DFT results

## HfW [No. 221], +1.6% biaxial strain in the (110) plane
PET-OMAD-S (machine-learned potential) results
E(ε) − E(0): 4.551 meV per atom
average of the two in-plane principal stresses (tension taken as positive): 2.524 GPa

## scheelite-type BiAsO₄, -1% biaxial strain in the (001) plane
DFT (PBE) results
out-of-plane strain normal to (001): 1.108 %

## Ti₂TaNbRu₄ [No. 47]
DFT (PBE) results
formation energy per atom: -0.51 eV/atom

## ordered ZnS₀.₅Te₀.₅ [No. 115]
LDA+U results
calculated lowest direct bandgap: 1.132 eV

## Fe₅Ni [No. 65], +1% uniaxial strain along [100]
DFT (PBE) results
total magnetic moment per atom: 1.95 μ_B/atom

## EuZnS2 [Pnma]
PBE+U results
V/N: 22.9 Å^3/atom

## Mn₃SnN [No. 221], on the lattice of Mn3GaN
hybrid DFT (HSE06) results
calculated energy band gap: 0.00 eV

## Mn6IrCoN2 [Fm-3m]
SevenNet-l3i5 (machine-learned potential) results
V/N: 11.2 Å^3/atom

## HfTa [No. 123], on the lattice of NbTa
PW91 results
electronic DOS in a window of about ±0.2 eV centered on the Fermi energy: 1.357 states/eV per atom

## In2Ga2AlP5 [C2], Imm2 order
PET-OMat-S+D3(BJ) (machine-learned potential) results
V/N: 22.2 Å^3/atom

## NbN [No. 109]
PET-MAD-S 1.6 (machine-learned potential) results
formation energy per atom: -1.34 eV/atom
observed: NbN (hexagonal): formation enthalpy -55.9 kcal/mol (298 K)

## wurtzite BN, +3% uniaxial strain along [11-20]
r2SCAN+D4 results
remark: without LO-TO splitting
maximum zone-center phonon frequency (no LO-TO splitting): 1135 cm⁻¹
observed: unstrained BN (hexagonal, P63/mmc): highest zone-centre phonon 1370 cm⁻¹ (Lorentz oscillator parameters from literature infrared data)